## vacancy-ordered double perovskite cesium hexachlorotitanate
PBEsol results
ρ_calc: 3.336 g cm⁻³
⟨dNN⟩: 2.621 Å
a-axis length: 10.16 Å
avg. NN distance at the Ti site (6 neighbors): 2.343 Å
observed: density 3.28 g/cm³ (298 K), a = 10.22 Å (K2PtCl6 type)

## trigonal GaIn₃Te₄ [P3m1]
PET-OMat-S+D3(BJ) (machine-learned potential) results
modulus of rigidity (Hill average): 13.52 GPa
Young's modulus E in the Hill approximation: 34.46 GPa
elastic tensor component C11: 53.72 GPa
elastic tensor component C12: 20.27 GPa
elastic tensor component C13: 12.96 GPa
elastic tensor component C33: 36.03 GPa

## zinc-blende GaSb [F-43m], -0.75% biaxial strain in the (110) plane
PBE results
frequency of the lowest Γ-point optical mode (negative values denote imaginary frequencies): 211.5 cm-1

## Sc3AlO6 [Cm]
PBEsol results
formation enthalpy: -3.40 eV per atom

## orthorhombic WTiSi₄ [Amm2], -3.6% uniaxial strain parallel to [001]
MACE-MPA-0 (machine-learned potential) results
remark: doubtful: it relaxed to a cell whose proportions differ from the given one's by over 8%
strain energy per atom: 7.236 meV per atom
uniaxial stress (tension positive): -4.998 GPa

## tetragonal NbTaAg₂O₆ [P4/m]
MACE-MPA-0 (machine-learned potential) results
incompressibility: 160 GPa

## tetragonal NbP (niobium phosphide) [I4₁md]
AM05 results
incompressibility: 206 GPa
observed: bulk modulus 207 GPa (synchrotron XRD in a diamond anvil cell)

## hexagonal PdCo [P6̄m2], -0.75% uniaxial strain parallel to [0001]
r2SCAN results
electronic DOS in a window of about ±0.2 eV centered on the Fermi energy: 0.920 states/eV per atom
Fermi velocity averaged over the Fermi surface: 3.681 10⁵ m/s
spin polarization near the Fermi level: -73.35 %
largest local spin magnetic moment μ_spin: 2.109 Bohr magnetons
strain energy per atom: 0.672 meV per atom
uniaxial stress (tension positive): -2.235 GPa
observed: unstrained PdCo (phase not stated): ordered moment 2 μB (for Co, neutron diffraction)

## trigonal ZnPbSSe [P3m1]
PBE+D3(BJ) results
computed energy gap: 0.26 eV

## trigonal HgCdSe₂ [P3m1], (0001) biaxial strain, ε = +0.5%
Stillinger-Weber (force field) results
atomic volume: 28.1 Å3/atom

## ScTe [P63/mmc], +1.5% uniaxial strain along [11-20]
r2SCAN results
electronic DOS in a window of about ±0.2 eV centered on the Fermi energy: 0.571 states/eV per atom
strain energy per atom: 1.034 meV per atom
uniaxial stress (tension positive): 0.927 GPa

## Sn5SeTe4 [I4/mmm]
PET-OMAD-S (machine-learned potential) results
frequency of the lowest Γ-point optical mode (negative values denote imaginary frequencies): -56.34 cm-1